Calculated properties

Task: estimate the rSCAN result for Rb3TaSeTe3 (R3m).
Answer: electron effective mass m* 0.99 m0

Task: estimate the HSE06 result for Cu$_{6}$Ag$_{6}$RuCo$_{3}$ (Pm) (+0.5% uniaxial strain parallel to [100]).
Answer: net magnetic moment μ 0.5 μB per atom

Task: estimate the LDA result for VNi3 (P63/mmc) (on the lattice of VCu3).
Answer: electronic density of states near the Fermi level (within about 0.2 eV) 1.164 states/eV per atom and largest local spin magnetic moment μ$_{spin}$ 0.000 μ_B

Task: estimate the HSE06 result for Mo$_{2}$V$_{3}$Al$_{2}$ (R$\bar{3}$m).
Answer: volume 14 Å³/atom

Q: What does PET-OMAD-S (machine-learned potential) give for In2Ga5PAs6 (R3m)?
A: The B$_{0}$ is 61 GPa.

Task: estimate the HSE06 result for ordered InP$_{0.5}$As$_{0.5}$ (P$\bar{3}$m1).
Answer: electronic density of states near the Fermi level (within about 0.4 eV) 0.257 states/eV per atom

Q: What does r2SCAN give for Al$_{3}$CuP$_{2}$Te$_{2}$ (P$\bar{4}$m2)?
A: The Voigt–Reuss–Hill shear modulus is 36.22 GPa, the VRH Young's modulus is 93.06 GPa, the second-order elastic constant C$_{11}$ is 131.0 GPa, the second-order elastic constant C$_{12}$ is 32.30 GPa and the second-order elastic constant C$_{13}$ is 54.83 GPa.

Task: estimate the r2SCAN result for ordered PbSnS$_{1.5}$Te$_{0.5}$ (Pmm2) (-2.4% uniaxial strain parallel to [100]).
Answer: a-axis length 4.149 Å, lattice constant b 6.077 Å, c lattice constant 8.854 Å, density 6.513 g/cc, mean NN distance 2.858 Å and distance from tin to the closest atom in its first coordination shell 2.745 Å

Task: estimate the LDA result for ordered W0.5Mo0.5AsBr (P3m1) ((0001)-plane biaxial strain: +2%).
Answer: volume 20 Å³/atom

Q: What does PBEsol give for Cu$_{2}$GeS$_{3}$ (Cm) (Imm2 ordered phase) (remark: doubtful: it relaxed to a cell whose proportions differ from the given one's by over 8%)?
A: The electronic density of states near the Fermi level (within about 0.4 eV) is 0.137 states/eV per atom.

Q: What does r2SCAN give for Hg$_{2}$Pb$_{3}$S$_{4}$Te (R3m) (at 4 GPa)?
A: The volume is 24 Å³/atom.

Task: estimate the Stillinger-Weber (force field) result for Zn$_{3}$Hg$_{3}$CdSe$_{7}$ (R3m).
Answer: second-order elastic constant C$_{44}$ 19.20 GPa, polycrystalline Poisson's ratio ν (Hill average) 0.320, v$_{L}$ (polycrystal) 3.651 km/s, v$_{t}$ (polycrystal) 1.879 km/s and θ$_{D}$ from the mean sound velocity 212.6 K

Task: estimate the PBEsol result for MgCdZn2O4 (Pm).
Answer: B$_{0}$ 125 GPa

Task: estimate the OFR2 result for Zn$_{2}$Rh$_{3}$Ba (P6/mmm) ((0001) plane strained biaxially by -3.6%) (remark: doubtful: the average over energy may be far from the value at the Fermi level itself, and can even change the other way).
Answer: electronic density of states near the Fermi level (within about 0.2 eV) 1.111 states/eV per atom

Q: What does HSE06 give for NiCaSi$_{2}$ (P6$_{3}$/mmc) (+1% uniaxial strain parallel to [0001])?
A: The volume is 17 Å³/atom.

Task: estimate the HSE06 result for TiLi$_{2}$F$_{6}$ (P4$_{2}$/mnm) ((100) plane strained biaxially by +2.4%) (remark: doubtful: the cell may not be fully relaxed).
Answer: calculated bandgap energy 6.7 eV

Q: What does MVS give for Ni7CuN2 (P4/mmm) (on the lattice of Mn7CuN2)?
A: The net magnetic moment μ is 0.4 μB per atom.

Q: What does r2SCAN give for Pb5ZnSe6 (C2/m) (+1% uniaxial strain along [001])?
A: The a-axis length is 18.73 Å, the lattice constant b is 4.320 Å, the c lattice constant is 8.727 Å, the density is 7.699 g/cc, the mean NN distance is 2.815 Å and the distance from zinc to the closest atom in its first coordination shell is 2.447 Å.

Task: estimate the PBEsol result for InRuNbSc (P4mm).
Answer: electronic density of states near the Fermi level (within about 0.2 eV) 0.790 states/eV per atom and avg. Fermi velocity v$_{F}$ 2.398 10⁵ m/s

Task: estimate the PET-OMat-S (machine-learned potential) result for CaIr2In7 (I4/mmm).
Answer: lowest q = 0 optical phonon frequency ν$_{opt}$ (minus sign if imaginary) 40.41 cm-1

Task: estimate the mBEEF result for Co$_{2}$Cu$_{3}$Mo (P$\bar{6}$m2) (cell parameters taken from MoRu$_{3}$Co$_{2}$).
Answer: net magnetic moment μ 0.6 μB per atom

Q: What does PET-OMat-S (machine-learned potential) give for Be$_{4}$CdS$_{2}$Se$_{3}$ (I$\bar{4}$m2)?
A: The E$_{f}$ is -0.8 eV/atom.

Q: What does PBEsol give for B4 ZnO?
A: The lowest q = 0 optical phonon frequency ν$_{opt}$ (minus sign if imaginary) is 94.61 cm-1.

Task: estimate the MACE-MPA-0+D3(BJ) (machine-learned potential) result for CdZn$_{2}$Se$_{3}$ (Cmc2$_{1}$).
Answer: E$_{f}$ -0.6 eV/atom

Q: What does PET-OMat-S (machine-learned potential) give for CaLaGaGe (Amm2) (on the lattice of CaLaGaSi)?
A: The Voigt–Reuss–Hill shear modulus is 30.47 GPa, the VRH Young's modulus is 77.20 GPa, the polycrystalline Poisson's ratio ν (Hill average) is 0.267, the v$_{L}$ (polycrystal) is 4.334 km/s, the v$_{t}$ (polycrystal) is 2.445 km/s and the θ$_{D}$ from the mean sound velocity is 272.7 K.

Task: estimate the HISS result for Y$_{2}$C (R$\bar{3}$m).
Answer: second-order elastic constant C$_{13}$ 22.82 GPa, second-order elastic constant C$_{33}$ 130.1 GPa, second-order elastic constant C$_{44}$ 23.81 GPa, polycrystalline Poisson's ratio ν (Hill average) 0.252, v$_{L}$ (polycrystal) 5.365 km/s and v$_{t}$ (polycrystal) 3.091 km/s

Q: What does PBEsol give for Ni$_{2}$RuInC (P4/mmm)?
A: The volume is 12 Å³/atom.

Q: What does r2SCAN give for WC$_{2}$ (R$\bar{3}$m) (cell parameters taken from WB$_{2}$)?
A: The mean NN distance is 1.987 Å and the mean bond length between the C site and its 3 nearest neighbours is 1.837 Å.

Q: What does HSE06 give for PtFeF$_{6}$ (P$\bar{3}$1c) (antiferromagnetic order between adjacent (0001) planes)?
A: The largest local spin magnetic moment μ$_{spin}$ is 3.758 μ_B.

Task: estimate the HSE06 result for B2 PbTe (at 3 GPa).
Answer: electronic density of states near the Fermi level (within about 0.2 eV) 0.458 states/eV per atom and avg. Fermi velocity v$_{F}$ 7.304 10⁵ m/s

Q: What does HSE06@PBE give for ZnAu$_{2}$O$_{4}$ (I4$_{1}$/a)?
A: The calculated bandgap energy is 2.6 eV.

Task: estimate the SevenNet-0 (machine-learned potential) result for L21 Co$_{2}$MnSi.
Answer: volume 11 Å³/atom
When it is measured, the volume is 11.09 Å³/atom (diffraction).